| compound | symmetry | case | functional | volume [Å3/atom] | lab value |
|---|---|---|---|---|---|
| Na6S5O | P31m | - | BLYP | 23 | - |
| cubic PbTiO3 | Pm-3m | - | WC | 12 | PbTiO3 (P4mm): volume 12.63 Å³/atom (diffraction) |
| MgPb3O4 | I4mm | +0.75% biaxial strain in the (001) plane | rev-vdW-DF2 | 19 | - |
| LiNbO3-type zinc metatitanate | - | - | MACE-MPA-0 (machine-learned potential) | 11 | - |
| GaAlP2 | P3m1 | - | DFT-PBEsol | 20 | - |
| corundum-type Mg4Ta2O9 | P-3c1 | -2.4% biaxial strain in the (11-20) plane | DFT-r2SCAN | 10 | unstrained Mg4Ta2O9 (P-3c1): volume 10.82 Å³/atom (diffraction) |
| hcp cobalt metal | - | - | EAM (force field) | 11 | volume 11.08 Å³/atom (diffraction) |
| L10 AuCu | P4/mmm | - | DFT (LDA) | 14 | volume 14.39 Å³/atom (diffraction) |